Within DFT (PBE), the Cd2 I1 P3(001) surface [C2/c, No. 15] (11.1 Å slab) (remark: doubtful: the gap is so narrow that the bands may be crossed or inverted) is found to have a calculated bandgap energy of 0.1 eV. In the lab, bulk Cd2 I1 P3 (C2/c) shows a band gap of 1.74 eV (powder).
Within optB88-vdW, P substituting for Te (site 2 of 4) in a sheet of WMoTe4 (4.17% P) is found to have an average DOS within approximately ±0.4 eV of the Fermi level of 0.255 states/eV per atom.
the Fe(001) surface [Fm3̄m, No. 225] (3.6 Å slab) was studied in MEAM (force field), where its surface energy per unit area equals 2.3 J m⁻². In the lab, Fe (phase not stated) shows a mean surface energy of 2.1 J/m² (generally measured just below melting point).
Within DFT (PBEsol), the chalcopyrite CuGaS₂(110) surface (9.4 Å slab) is found to have an EA of 4.1 eV.
Within RPBE, the (100) surface plane of CdAl₂ intermetallic [Immm, No. 71] (13.0 Å slab) is found to have a surface energy per unit area of 0.6 J m⁻².
Within DFT-LDA, N2 O1 Si1 Ti1 [P1, No. 1] is found to have an a-axis length of 4.991 angstrom, a b lattice parameter of 5.557 angstrom and a cell parameter along the c axis of 5.630 angstrom.
Within DFT (PBEsol), the (0001) surface of 4H-Au [P63/mmc] (4.8 Å film) is found to have a surface energy per unit area of 0.9 J m⁻². In experiments on Au (fcc, Fm-3m), the mean surface energy is 1.4 J/m².
The (111) surface of antifluorite Mg2Sn [Fm-3m] (11.8 Å film) was studied in DFT (PBE), where its EA equals 3.3 eV.